First-principles data

When BiPO₄ [Cmcm] (at a pressure of 6 GPa) is calculated with r2SCAN meta-GGA, the volume is 13 Å³ per atom. As measured, BiPO4 (P21/m) at ambient pressure has a volume of 13.44 Å³/atom (diffraction).
We ran PET-OMat-S (machine-learned potential) on TaMoVCrC₂ [P4mm] and found that its volume is 12 Å³ per atom.
When Zr4C2SSe [P-6m2] is calculated with GGA-PBEsol, the volume is 15 Å³ per atom.
We ran HSE06 hybrid DFT on TiTa2C2 [Immm] and found that its volume is 13 Å³ per atom.
We ran GGA-PBEsol on AgMn₂InTe₄ [I-42m] and found that its volume is 31 Å³ per atom.
We ran PBE0-1/3 on CsYCdI₆ [P312] and found that its volume is 51 Å³ per atom.
When CsRb2As [Fm-3m] is calculated with PBEsol+D3(BJ), the volume is 35 Å³ per atom.
When TaCu₂ [I4/mmm] is calculated with GGA-PBEsol, the volume is 13 Å³ per atom.
We ran HISS on Be₄ZrTi [Immm] (-1% equibiaxial strain in (001)) and found that its volume is 12 Å³ per atom.
When Sn₃Si₄C₃ [Cm] is calculated with r2SCAN+D3(BJ)-ATM, the volume is 16 Å³ per atom.
We ran mBEEF on WC-type HfS and found that its volume is 17 Å³ per atom.
When ZrTi₂Pd₃Zn₆ [Imm2] is calculated with HSE06 hybrid DFT, the volume is 15 Å³ per atom.
We ran r2SCAN+D3(BJ) on Cu2SiO3 [Cmc21] (-1.6% biaxial strain in the (100) plane) and found that its volume is 12 Å³ per atom.
When Hg₂STe [P-4m2] is calculated with GGA-PBEsol, the volume is 30 Å³ per atom.
When LuRh3B2 [P6/mmm] is calculated with GGA-PBEsol, the volume is 13 Å³ per atom.
We ran BLYP on K₅AuO₂Te [P4/mmm] and found that its volume is 32 Å³ per atom.
We ran rVV10 on InSe [Cm] and found that its volume is 31 Å³ per atom.
We ran r2SCAN meta-GGA on dolomite-type CdMgC₂O₆ [R-3] and found that its volume is 10 Å³ per atom. Experimentally, it has a volume of 10.30 Å³/atom (diffraction).
We ran PET-MAD-S 1.6 (machine-learned potential) on AgIn2PSe2 [I-4m2] (-1% biaxial strain in the (001) plane) and found that its volume is 27 Å³ per atom.
We ran HSE06 hybrid DFT on LuSc₃In₄ [I4/mmm] and found that its volume is 23 Å³ per atom.
We ran PET-OMAD-S (machine-learned potential) on OsSi₄P₄ [P1] and found that its volume is 17 Å³ per atom.
We ran PET-OMat-S (machine-learned potential) on Ba₂Ir₂AgRhB₄ [C222] and found that its volume is 18 Å³ per atom.
When Cd₂Zn₃S₂Se₃ [R3m] (-2% equibiaxial strain in (11-20)) is calculated with Stillinger-Weber (force field), the volume is 23 Å³ per atom.
When LiTeF₆ [Fm-3m] is calculated with SevenNet-0 (machine-learned potential), the volume is 17 Å³ per atom.
When ZnCdN₁₂ [P1] is calculated with GGA-PBEsol, the volume is 15 Å³ per atom.
When CdSnSe2 [P4/mmm] is calculated with HSE06 hybrid DFT, the volume is 25 Å³ per atom.
We ran r2SCAN meta-GGA on monoclinic Ga₂O₃ and found that its volume is 11 Å³ per atom. When Ga2O3 (C2/m) is measured, the volume is 10.44 Å³/atom (273 K, diffraction).
We ran MACE-MPA-0 (machine-learned potential) on V2PtGa [P4/mmm] and found that its volume is 14 Å³ per atom.
When In₂AlSb₃ [Cm] is calculated with r2SCAN meta-GGA, the volume is 33 Å³ per atom.
We ran GGA-PBEsol on Ba₃CaTe₄ [Cmmm] and found that its volume is 39 Å³ per atom.
We ran GGA-PBEsol on Rb2AuAgSe2 [C2/m] and found that its volume is 35 Å³ per atom.
We ran HSE06+D3(BJ) on TeOF₂ [Pca2₁] and found that its volume is 16 Å³ per atom. When TeOF2 (P21) is measured, the volume is 15.07 Å³/atom (diffraction).